Q: What does CHGNet 0.3.0 (machine-learned potential) give for WIrO5 (Amm2)?
A: The average volume per atom is 13.7 Å3/atom.

Task: estimate the MACE-MPA-0 (machine-learned potential) result for SbNbO4 (Pna2_1).
Answer: average volume per atom 14.5 Å3/atom
Experiment gives SbNbO4 (Pna21) a volume of 13.47 Å³/atom (diffraction).